Computed values

* Li2MgZnAs2 (P-4m2): r²SCAN mean atomic volume 18.4 Å3/atom
* Sr3Th2ZrAs6 (C2/m): r²SCAN+rVV10 mean atomic volume 27.8 Å3/atom
* ordered K0.5Na0.5Br (R-3m, #166): r²SCAN+rVV10 mean atomic volume 30.1 Å3/atom
* YMg2Bi2 (P-3m1): r²SCAN+rVV10 mean atomic volume 28.6 Å3/atom
* BaMgVF7 (P21/c): r²SCAN+U mean atomic volume 13.1 Å3/atom
* TiNiC (P-62m, #189): r²SCAN mean atomic volume 9.6 Å3/atom
* BaRu(BO3)2 (R-3, #148): r²SCAN mean atomic volume 12.4 Å3/atom
* CsAcSe2 (R-3m, #166): r²SCAN+rVV10 mean atomic volume 38.2 Å3/atom
* ordered Au3In1.5Al0.5 (P2_1/m, #11): r²SCAN mean atomic volume 20.0 Å3/atom
* C15H5BBr6F2N2 (C2/c): r²SCAN+rVV10 mean atomic volume 15.3 Å3/atom
* Mg8Sb (I4/mmm, #139): r²SCAN mean atomic volume 22.7 Å3/atom
* C14H10Cl2N2O (P-1): r²SCAN+rVV10 mean atomic volume 11.1 Å3/atom
* C15 CaPt2 (Fd-3m): r²SCAN mean atomic volume 18.7 Å3/atom
* RuRh2Ga4 (I4/mmm, #139): r²SCAN mean atomic volume 14.9 Å3/atom
* Cs3RbTl2F9 (P-3m1, #164): r²SCAN mean atomic volume 21.6 Å3/atom
* Li8Zn2Ge3 (R-3c, #167): r²SCAN mean atomic volume 15.1 Å3/atom; vs expt.: Li8Zn2Ge3 (R3c): volume = 15.49 Å³/atom (diffraction)
* Ti4VRh3 (I4/mmm, #139): r²SCAN mean atomic volume 14.6 Å3/atom
* CaCu4Au (F-43m, #216): r²SCAN mean atomic volume 14.8 Å3/atom
* RbPu2Cl5 (I4/mcm, #140): r²SCAN+U mean atomic volume 28.2 Å3/atom
* Ba3CaP2Cl2 (Cm, #8): r²SCAN+rVV10 mean atomic volume 32.3 Å3/atom
* KCeAgTe3 (P2_1/m, #11): r²SCAN+rVV10 mean atomic volume 33.6 Å3/atom
* YRu4Sn6 (I-42m, #121): r²SCAN mean atomic volume 21.0 Å3/atom
* Y2AgO2 (I4/mmm): r²SCAN mean atomic volume 18.2 Å3/atom
* La2Ni2Al (Immm, #71): r²SCAN mean atomic volume 20.9 Å3/atom